Crystal, Space group, Case, Method, Remark, Work function [eV], expt.
cubic tantalum carbide(001), -, film thickness 11.2 Å, WC, -, 3.72, "work function 4.3 eV ((001) face, experiment quoted from Aizawa)"
orthorhombic Pt₂GeSi(100), Pmn2₁, film thickness 5.4 Å, DFT-LDA, -, 5.04, -
Al2Cu, P2/m, "(001) surface, 13.2 Å film", DFT-LDA, -, 4.34, -
TaAl3, -, "(100) film, about 8 Å thick, with Pd for the outermost Al", r2SCAN meta-GGA, -, 4.52, -
rhombohedral cobalt titanate (CoTiO₃), R3̄, "(0001) surface plane, film thickness 9.3 Å", DFT (PBE), -, 4.77, -
orthorhombic zirconium disilicide (ZrSi₂), Cmcm, "(001) surface plane, film thickness 7.3 Å", PBE+rVV10L, -, 4.34, ZrSi2 (Cmcm): work function 3.95 eV
monoclinic Al₃Cu₄AgPt₂(010), Cm, film thickness 6.3 Å, r2SCAN meta-GGA, -, 4.56, -
NiAs-type platinum monobismuthide(112̄0), P6₃/mmc, film thickness 6.5 Å, DFT (PBEsol), -, 4.56, -
face-centered cubic rhodium(311), -, film thickness 6.8 Å, BLYP, -, 4.27, "Rh (fcc, Fm-3m): work function 4.75 eV (polycrystal)"
gallium selenide (GaSe), -, "zinc dopant on a gallium site (Zn_{Ga}) in a sheet, 1-in-18 replacement", PBEsol+D3(BJ), doubtful, 5.37, -
ZrTiSi4, Amm2, "(010) surface, 3.6 Å film", optB88-vdW, -, 4.54, -
TiPtNiAl3, Amm2, "(010) surface, 7.8 Å film", r2SCAN meta-GGA, -, 4.47, -
rhombohedral TaTiC₂(112̄0), R3̄m, film thickness 7.7 Å, DFT (PBE), -, 4.01, -
CdPdCa₂, -, "thin film exposing the (010) face, around 8 Å in thickness, indices relative to the ordered structure's axes, outermost Ca exchanged for Ba", rVV10, -, 2.74, -
tetragonal PtRh(101), P4/mmm, film thickness 11.3 Å, r2SCAN+SOC, -, 5.40, -
rock-salt yttrium arsenide(001), -, film thickness 17.2 Å, WC, doubtful, 4.08, -
vanadium dioxide(R), -, "(001) surface plane, film thickness 7.0 Å", DFT (PBEsol), -, 4.70, VO2 (P21/c): work function 4.81 eV
dhcp aluminum(0001), -, film thickness 11.8 Å, DFT-LDA, -, 4.17, "Al (Fm-3m): work function 4.08 eV (approximate, electrode metal)"
MoC, -, "(10-10) film, about 10 Å thick, with P for the outermost C", DFT-LDA, -, 5.28, -
1T-TiSe2, P-3m1, "sheet, 1 layer", DFT (PBE), -, 5.31, -
nickel monosilicide (NiSi), -, "thin film exposing the (001) face, roughly 11 Å in thickness, outermost Ni sites occupied by Co", DFT (PBEsol), -, 4.55, -
CaCo2As2, I4/mmm, "(101) surface, 11.0 Å film", r2SCAN meta-GGA, doubtful, 4.52, -
orthorhombic MoTiSi₂(100), Pmn2₁, film thickness 5.9 Å, DFT (PBE), -, 4.42, -
monoclinic Au₅Pt(100), C2/m, film thickness 21.2 Å, WC, -, 5.32, -
NiCoFe, -, "thin film exposing the (001) face, around 12 Å in thickness, indices relative to the ordered structure's axes, outermost Fe exchanged for Ru", BLYP, -, 4.70, -
AgCuIn4, I422, "(100) surface, 10.2 Å film", r2SCAN meta-GGA, -, 4.07, -
orthorhombic Pd₂SiGe(010), Pmc2₁, film thickness 12.3 Å, DFT (PBE), -, 4.29, -
orthorhombic titanium monosilicide (TiSi), Cmmm, "(100) surface plane, film thickness 5.5 Å", WC, -, 3.75, -
monoclinic Ni₃Fe₂(100), C2/m, film thickness 3.6 Å, DFT-LDA, -, 4.62, -
rhombohedral nickel subsulfide(0001), -, film thickness 4.8 Å, RPBE, -, 5.15, -
Sc2AlN3, Immm, "(001) surface, 4.6 Å film", LAK, -, 3.30, -
orthorhombic PdSe2, Pbca, "(100) surface, 15.8 Å film", DFT (PBEsol), -, 5.06, "PdSe2 (puckered pentagonal layered, Pbca): work function 4.88 eV (film, 20 layers, Kelvin probe force microscopy)"